DFT results

## tetragonal CuAg4Zn4 (I4/mmm, No. 139)
r2SCAN results
D(E) averaged from about 0.2 eV below to about 0.2 eV above EF: 0.253 states/eV per atom

## rhombohedral Cu3NbSeTe3 (R3m, No. 160)
WC results
me*: 0.96 m0

## tetragonal La4CoBi2 (I4/mmm, No. 139)
SevenNet-l3i5 (machine-learned potential) results
lowest zone-center optical phonon frequency (negative if imaginary): 28.02 cm⁻¹

## Cd5ZnSe3Te3 (P3m1)
r2SCAN results
volume per atom: 30.9 Å³/atom

## Co2NiCu3Sn2 (Pm), -0.5% uniaxial strain along [001]
PBEsol results
d_max from Co to its first coordination shell: 2.836 Å
average lateral strain: 0.169 %

## VTaCSe2 (P3m1)
HSE06+D3(BJ) results
volume per atom: 14.9 Å³/atom

## La2NiSi3 (P-62m)
PET-OMat-S (machine-learned potential) results
GH: 28.24 GPa
VRH-averaged elastic modulus E: 75.65 GPa
elastic stiffness coefficient c11: 101.8 GPa
elastic stiffness coefficient c12: 61.31 GPa
elastic stiffness coefficient c13: 58.39 GPa
elastic stiffness coefficient c33: 157.2 GPa

## CoC6N6H3 (P-31m)
HSE06 results
volume per atom: 12.7 Å³/atom

## tetragonal Zr4MoIr3 (I4/mmm, No. 139)
PBEsol results
lowest zone-center optical phonon frequency (negative if imaginary): 79.75 cm⁻¹

## trigonal Cs3ErV2O8 (P-3m1, No. 164)
PET-OMat-S (machine-learned potential) results
remark: without LO-TO splitting
highest-frequency Γ mode without LO–TO splitting: 891 cm⁻¹

## rhombohedral Cs5CuAs2 (R-3m, No. 166)
r2SCAN results
me*: 0.43 m0

## AgPd4Sn (F-43m), on the lattice of AgCu4Sn
PBEsol+DMFT results
largest local d moment surviving at long times in the paramagnet: 0.032 Bohr magnetons
maximum short-time (τ = 0) d-shell moment: 0.677 Bohr magnetons
effective mass enhancement: 1.042

## orthorhombic Ba2CoAuN2 (Pmmm, No. 47)
PBEsol results
D(E) averaged from about 0.4 eV below to about 0.4 eV above EF: 0.458 states/eV per atom
largest atomic spin magnetic moment: 0.822 Bohr magnetons

## Ti5Te4 (I4/m), -2% uniaxial strain along [110]
r2SCAN results
unit cell dimension c: 3.775 Å
volumetric mass density: 6.422 g/cm³
nearest-neighbor distance averaged over all atoms: 2.784 Å
minimum distance from Te to its nearest neighbors: 2.770 Å
d_max from Te to its first coordination shell: 2.896 Å
average lateral strain: 0.643 %
measured: unstrained Ti5Te4 (Ti5Te4 type, I4/m): a = 10.16, c = 3.77 Å

## hexagonal Cu6CoNi (P-6m2, No. 187)
PET-OMat-S (machine-learned potential) results
K0: 156 GPa

## tetragonal Pb4MgS3Se2 (I4mm, No. 107), sheared by +4.5% between the [100] and [001] axes
SevenNet-0 (machine-learned potential) results
E(ε) − E(0): 1.188 meV atom⁻¹
shear stress: 0.324 GPa

## ZrSn2SSe5 (P3m1)
SCAN results
harmonic mean of the directional hole effective masses: 0.686 m0

## C4H8N3O4P (P1)
SevenNet-0+D3(BJ) (machine-learned potential) results
volume per atom: 9.6 Å³/atom
measured: volume = 9.61 Å³/atom (293 K, diffraction)

## tetragonal Y2Rh5P2 (P4/mmm, No. 123)
PBEsol+SOC results
remark: doubtful
D(E) averaged from about 0.2 eV below to about 0.2 eV above EF: 0.484 states/eV per atom

## cubic YO2 (Fm-3m, No. 225)
LDA results
D(E) averaged from about 0.2 eV below to about 0.2 eV above EF: 1.485 states/eV per atom
⟨vF⟩: 2.182 10⁵ m/s

## orthorhombic YTaO4 (Cmc2_1, No. 36), in the BiTaO4 lattice
BEEF-vdW results
theoretical direct gap Eg,dir: 3.876 eV
measured: unstrained YTaO4 (C2/c): band gap = 5.0 eV (transmittance)

## trigonal Ba3MgTa2S9 (P-3m1, No. 164)
PBEsol results
remark: without LO-TO splitting
highest-frequency Γ mode without LO–TO splitting: 468 cm⁻¹

## tetragonal V5RhGa2 (P-4m2, No. 115)
MS2 results
remark: doubtful: it includes the strain energy of another functional's geometry
ΔEf: -0.40 eV/atom

## Gd3SnS (Pm-3m)
MACE-MPA-0 (machine-learned potential) results
K0: 58 GPa